Simulation summary

[SevenNet-l3i5 (machine-learned potential)] Ti2TaCo3 intermetallic (P4/mmm): stiffness matrix element C44 = 17.46 GPa
[PET-OMAD-S (machine-learned potential)] C2Mo3N2Zr (P-3m1): stiffness matrix element C44 = 184.6 GPa, Voigt-Reuss-Hill Poisson ratio ν_VRH = 0.270, longitudinal acoustic velocity (polycrystalline average) = 7.808 km/s, aggregate shear-wave velocity V_S = 4.381 km/s, θ_D from the mean sound velocity = 659.3 K
[MACE-MPA-0 (machine-learned potential)] ordered NiGa0.25Al1.75 (R3m): stiffness matrix element C44 = 45.89 GPa
[SevenNet-l3i5 (machine-learned potential)] titanium molybdenum nitride TiMoN2 (P-3m1): stiffness matrix element C44 = 59.19 GPa, Voigt-Reuss-Hill Poisson ratio ν_VRH = 0.358, longitudinal acoustic velocity (polycrystalline average) = 7.351 km/s, aggregate shear-wave velocity V_S = 3.460 km/s, θ_D from the mean sound velocity = 535.8 K
[PET-MAD-S 1.6 (machine-learned potential)] NbP (P-6m2): stiffness matrix element C44 = 165.8 GPa
[DFT (r2SCAN)] Al3AsNP (P3m1): stiffness matrix element C44 = 45.12 GPa, Voigt-Reuss-Hill Poisson ratio ν_VRH = 0.302, theoretical Vickers hardness (H_v, empirical model) = 6.841 GPa, longitudinal acoustic velocity (polycrystalline average) = 7.113 km/s, aggregate shear-wave velocity V_S = 3.788 km/s, θ_D from the mean sound velocity = 484.4 K
[PET-OMat-S (machine-learned potential)] ZrVC2 (P4/mmm): stiffness matrix element C44 = 152.0 GPa, Voigt-Reuss-Hill Poisson ratio ν_VRH = 0.219, longitudinal acoustic velocity (polycrystalline average) = 8.569 km/s, aggregate shear-wave velocity V_S = 5.138 km/s, θ_D from the mean sound velocity = 758.3 K
[DFT (PBEsol)] L12 Pt3Zn (Pm-3m): stiffness matrix element C44 = 111.4 GPa, Voigt-Reuss-Hill Poisson ratio ν_VRH = 0.350, longitudinal acoustic velocity (polycrystalline average) = 4.379 km/s, aggregate shear-wave velocity V_S = 2.102 km/s, θ_D from the mean sound velocity = 288.3 K
[PET-OMat-S (machine-learned potential)] MoTa2 intermetallic (P-3m1): stiffness matrix element C44 = 69.80 GPa, Voigt-Reuss-Hill Poisson ratio ν_VRH = 0.368, longitudinal acoustic velocity (polycrystalline average) = 4.444 km/s, aggregate shear-wave velocity V_S = 2.030 km/s, θ_D from the mean sound velocity = 263.1 K
[PET-OMat-S (machine-learned potential)] Ag2PdSn (P3m1): stiffness matrix element C44 = 21.08 GPa, Voigt-Reuss-Hill Poisson ratio ν_VRH = 0.408, longitudinal acoustic velocity (polycrystalline average) = 3.192 km/s, aggregate shear-wave velocity V_S = 1.258 km/s, θ_D from the mean sound velocity = 158.5 K
[MACE-MPA-0 (machine-learned potential)] TiCoCu2 (P4mm): stiffness matrix element C44 = 67.71 GPa, Voigt-Reuss-Hill Poisson ratio ν_VRH = 0.385
[PET-MAD-S 1.6 (machine-learned potential)] Al3As2P (P3m1): stiffness matrix element C44 = 36.90 GPa, Voigt-Reuss-Hill Poisson ratio ν_VRH = 0.254, theoretical Vickers hardness (H_v, empirical model) = 6.348 GPa, longitudinal acoustic velocity (polycrystalline average) = 6.236 km/s, aggregate shear-wave velocity V_S = 3.581 km/s, θ_D from the mean sound velocity = 422.0 K
[PET-OMat-S+D3(BJ) (machine-learned potential)] magnesium bismuthide (P-3m1), same cell size and shape as Mg3Sb2: stiffness matrix element C44 = 24.53 GPa, Voigt-Reuss-Hill Poisson ratio ν_VRH = 0.379, longitudinal acoustic velocity (polycrystalline average) = 3.501 km/s, aggregate shear-wave velocity V_S = 1.546 km/s, θ_D from the mean sound velocity = 177.0 K; vs measured: unstrained Mg3Bi2 (P-3m1): longitudinal speed of sound 3.12 km/s (polycrystal, resonant ultrasound spectroscopy), transverse speed of sound 1.52 km/s, Debye temperature 175 K (single crystal, calorimetric, T^3 term of low-temperature heat capacity)
[EAM (force field)] PdPt5 (P-6m2): stiffness matrix element C44 = 42.35 GPa
[SevenNet-0 (machine-learned potential)] CoPt3Al6 intermetallic (P3m1): stiffness matrix element C44 = 29.34 GPa
[PET-OMat-S (machine-learned potential)] ordered GaAs0.5Sb0.5 (P-4m2), same cell size and shape as In2AsSb: stiffness matrix element C44 = 26.35 GPa, Voigt-Reuss-Hill Poisson ratio ν_VRH = 0.030, longitudinal acoustic velocity (polycrystalline average) = 3.352 km/s, aggregate shear-wave velocity V_S = 2.334 km/s, θ_D from the mean sound velocity = 235.3 K